DFT results

[RPBE] Y4Al2O9 [P21/c], compare: mixture: V0 (RPBE) = 14.21 Å3/atom, RPBE enthalpy of formation ΔHf at 0 K = -3.228 eV atom⁻¹; vs experiment: volume = 13.60 Å³/atom (293 K, diffraction)
[RPBE] schreibersite (Fe3P), compare: elements: V0 (RPBE) = 11.53 Å3/atom, RPBE enthalpy of formation ΔHf at 0 K = -0.321 eV atom⁻¹, RPBE max. site moment = 2.35 μ_B; vs experiment: formation enthalpy = -164 kJ/mol (298 K)
[RPBE] CaAg2Ge2 [I4/mmm], compare: mixture: V0 (RPBE) = 21.78 Å3/atom, RPBE enthalpy of formation ΔHf at 0 K = -0.281 eV atom⁻¹; vs experiment: volume = 20.49 Å³/atom (diffraction)
[RPBE] Mg2NCl [R-3m], compare: mixture: V0 (RPBE) = 14.84 Å3/atom, RPBE enthalpy of formation ΔHf at 0 K = -1.016 eV atom⁻¹